Simulation summary

GGA-PBEsol run on SnGe (space group I-4m2), +0.5% biaxial strain in the (110) plane finished: density of states N(E) averaged over approximately E_F ± 0.2 eV = 0.459 states/eV per atom, Fermi-surface average of v_F = 12.09 10⁵ m/s
GGA-PBEsol run on IrCu (space group Pm-3m, cubic) finished: heat of formation = 0.3 eV atom⁻¹
SevenNet-l3i5 (machine-learned potential) run on BaZr₃O₆ (space group R32, rhombohedral) (remark: doubtful: it relaxed to a cell whose proportions differ from the given one's by over 8%) finished: heat of formation = -2.9 eV atom⁻¹
r²SCAN run on ordered Ga₀.₅Al₀.₅P (space group P3m1, trigonal), under uniaxial strain of -1.6% in the [0001] direction (remark: doubtful) finished: electron effective mass = 0.33 m_e
r²SCAN run on MnPb₃Se₂Te₂ (space group Pm, monoclinic) (remark: not the ground state) finished: heat of formation = -0.6 eV atom⁻¹
GFN1-xTB (tight binding) run on WMoS₂Se₂ (space group P3m1, trigonal) finished: atomic volume = 18 Å³ per atom
revTPSS run on Cs₂HfF₆ (space group P-3m1, trigonal) finished: calculated direct gap E_g,dir = 7.838 eV
GGA-PBEsol run on HfZrTiSe₆, nanosheet finished: lattice constant a = 6.323 Å, avg. NN distance r_NN = 2.586 Å, thickness d from the bottommost to the topmost atom = 3.127 Å, smallest first-neighbour distance of selenium = 2.567 Å, longest Se–neighbour distance in the first coordination sphere = 2.662 Å
LDA run on Ni₂Cu₃ (space group C2/m, monoclinic), (001)-plane biaxial strain: -3% finished: strain energy E_s = 20.10 meV atom⁻¹, avg. in-plane stress (+ = tension) = -10.53 GPa
GGA-PBE run on NaCu₇O₄ (space group C2/m, monoclinic), +1.5% shear deformation between [010] and [001] (remark: doubtful) finished: harmonic average of the effective mass of holes over crystal directions = 1.126 m_e
r²SCAN run on ScZrGa₂ (space group Pmmm, orthorhombic), (001)-plane biaxial strain: +1% finished: density of states N(E) averaged over approximately E_F ± 0.2 eV = 0.692 states/eV per atom, Fermi-surface average of v_F = 3.812 10⁵ m/s
PBE+D3(BJ) run on CdI2-type HfSe₂, under uniaxial strain of -1.6% in the [11-20] direction finished: atomic volume = 24 Å³ per atom
rev-vdW-DF2 run on FePS₃ (space group C2/m, monoclinic) (remark: not the ground state) finished: net magnetic moment μ = 0.0 μB/atom
AM05 run on Mn6GaSn (space group P-6m2), no spin finished: density of states N(E) averaged over approximately E_F ± 0.2 eV = 2.217 states/eV per atom
PBE+SOC run on NbSSe, nanosheet (remark: doubtful) finished: electron work function = 5.8 eV
PBE+U run on Ti₄V₂Ag₃O₁₃ (space group C2/m, monoclinic) finished: heat of formation = -2.5 eV atom⁻¹
GGA-PBEsol run on CoBr₂, nanosheet, ε_xx = +2.4%, other strain components zero, x ∥ shortest lattice vector finished: density of states N(E) averaged over approximately E_F ± 0.2 eV = 1.505 states/eV per atom, DOS spin polarization near E_F = -91.85 %, max. atomic spin moment m_s = 2.369 Bohr magnetons, strain energy E_s = 1.291 meV atom⁻¹, 2D uniaxial stress σ (positive in tension) = 0.763 N/m
PBE+D3(BJ) run on Cd₂Hg₂Cl₃I₅ (space group Pmm2, orthorhombic) finished: calculated band-gap energy = 1.2 eV
r²SCAN run on VTaO₄ (space group Cmc2₁, orthorhombic) finished: calculated direct gap E_g,dir = 1.730 eV
rev-vdW-DF2 run on rock-salt PbSe (space group Fm-3m) finished: bulk modulus K = 50 GPa; vs experiment: bulk modulus = 47.9 GPa (rock salt, 298 K, high-pressure neutron powder diffraction)
GGA-PBEsol run on ordered Ta₀.₅Nb₀.₅P (space group Cm, monoclinic) finished: atomic volume = 16 Å³ per atom
LDA run on SnS₂ (space group I-42d, tetragonal) finished: heat of formation = -0.4 eV atom⁻¹; vs experiment: SnS2 (P-3m1): formation enthalpy = -153.6 kJ/mol (298 K)
RPBE run on wurtzite CuCl (space group P63mc), -1.6% uniaxial strain along [1-100] finished: electron effective mass = 0.25 m_e; vs experiment: unstrained CuCl (F-43m): electron mass = 0.5 m_e (quoted handbook value)
GGA-PBEsol run on Al₃Ga₃N₄As₂ (space group P3m1, trigonal), (0001)-plane biaxial strain: +2.4% finished: atomic volume = 15 Å³ per atom